DFT results

compound  symmetry  case  functional  remark  result  measured
CTe2  Pbcn  -  r²SCAN+D3(BJ)  -  longest C–X distance (X = first-shell neighbor) 1.904 angstrom  -
LaMnGe  P4/nmm  -2% uniaxial strain along [001]  BEEF-vdW  -  N(E) within ~0.2 eV of EF 0.891 states/eV per atom; near-EF spin polarization -63.78 %; max. atomic spin moment ms 2.176 μ_B; E_strained − E_unstrained 1.310 meV per atom; uniaxial stress (tension positive) -0.752 GPa  unstrained LaMnGe (P4/nmm): ordered moment = 3.58 μB (for Mn, 2 K, neutron powder diffraction)
WNi7  P-6m2  -  RPA@PBEsol  doubtful: it includes the strain energy of another functional's geometry  ΔEf 0.04 eV/atom  -
CaAg2S2  I41/amd  -  DFT-r2SCAN  doubtful  mh* (harmonic average over directions) 0.425 m₀  -
MgCd4Zn2Te7  Imm2  -  DFT-PBEsol  -  CBM effective mass 0.08 m₀  -
Ba3Ti2O7  Imm2  -  DFT-r2SCAN  -  a 4.002 angstrom; b 21.30 angstrom; c-axis lattice parameter 4.037 angstrom; calculated density 5.981 g/cm3; average nearest-neighbor distance 2.150 angstrom  -
Na2PtS2  Immm  uniaxial strain ε = +1.6% along [010]  DFT-HSE06  doubtful  CBM effective mass 0.41 m₀  -
HfTe5  Cmcm  -1.5% uniaxial strain along [001]  r²SCAN+D3(BJ)  -  calculated electronic band gap 0.00 eV  unstrained HfTe5 (Cmcm): band gap = 0.01 eV (single crystal, 4.2 K, magneto-infrared Landau level spectroscopy)
Zn4MnSe4Te  I-4  -  DFT-PBEsol  -  mh* (harmonic average over directions) 0.208 m₀; arithmetic mean of the Voigt and Reuss shear moduli 23.53 GPa; aggregate Young's modulus Y (VRH) 62.38 GPa; c11 85.63 GPa; c12 43.67 GPa; c13 49.74 GPa  -
Zr3Pt4Sb4  I-42m  -  DFT (LDA)  -  ΔEf -0.83 eV/atom  -
YNbGe  I4/mmm  -  BEEF-vdW  -  N(E) within ~0.2 eV of EF 1.132 states/eV per atom  -
Cd7HgS7Se  R3m  -  Stillinger-Weber (force field)  -  c44 34.57 GPa; Poisson's ratio (Voigt–Reuss–Hill average) 0.241; vL (polycrystal) 4.558 km/s; transverse sound velocity vt of the polycrystalline aggregate 2.662 km/s; Debye temperature ΘD from the average sound velocity 299.8 K  -